Calculated properties

- Co6Ge6Hf (P6/mmm), [1-100] axis strained uniaxially by -0.8%: SevenNet-l3i5 (machine-learned potential) cell volume per atom 13.2 A^3/atom
- ordered Hf0.5Zr0.25Ti0.25O2 (Amm2): MACE-MPA-0 (machine-learned potential) cell volume per atom 11.2 A^3/atom
- AlPt6Zn (P4/mmm): DFT (PBE) cell volume per atom 15.1 A^3/atom
- CHfN2Zr2 (P3m1): LAK cell volume per atom 12.5 A^3/atom
- GaBNAs (P3m1), at 1 GPa: DFT-LDA cell volume per atom 13.4 A^3/atom
- alpha-Sr2VO4 (I4/mmm): DFT (PBEsol) cell volume per atom 12.9 A^3/atom [experiment: volume = 13.22 Å³/atom (diffraction)]
- HgTe (P3221), -1% biaxial strain in the (0001) plane: DFT (PBEsol) cell volume per atom 28.8 A^3/atom [experiment: unstrained HgTe (F-43m): volume = 33.50 Å³/atom (diffraction)]
- Ga2AlAs3 (I-4m2): r2SCAN meta-GGA cell volume per atom 22.8 A^3/atom